## anhydrite (calcium sulphate) (#63), In dopant on a Ca site, 1 out of 8
DFT-LDA results
net spin moment of the cell: 0.999 μB
largest spin moment on one atom: 0.482 μB

## HfTiZr2O8 (C222), neutral O vacancy (next to 1 Ti and 2 Zr), 36-atom cell
r2SCAN meta-GGA results
mean outward shift of the defect site's first shell of neighbours: -0.018 Å
largest shift of a host atom: 0.101 Å

## Cu5Zn2 (C2/m), (001) surface, 11.6 Å film
DFT (PBEsol) results
mean distance to the nearest neighbour: 2.483 Å
distance between the film's outermost nuclei: 10.61 Å
shortest distance between two atoms: 2.440 Å

## ordered Sc0.75Al0.25N (#221), neutral O in an interstitial position, 32-atom supercell
vdW-DF-cx results
remark: doubtful: the moment doesn't fit the electron count, so bands are partly filled on this k-mesh
net spin moment of the cell: 1.826 μB
largest spin moment on one atom: 0.375 μB

## ZrSiO4 (zirconium orthosilicate) (#119), (100) facet, 9.3 Å slab
DFT (PBE) results
electron affinity: 2.8 eV

## CuGaPCl (#160)
DFT (PBE) results
volume: 21 Å³ per atom

## zinc-blende InP (F-43m), (110) surface, 14.5 Å film
DFT (PBEsol) results
electron affinity: 4.2 eV
experiment: electron affinity = 4.4 eV ((110) face, derived from the photoelectric threshold)

## α-quartz germania (0001), 5.7 Å slab
PBE+D3 results
electron affinity: 5.9 eV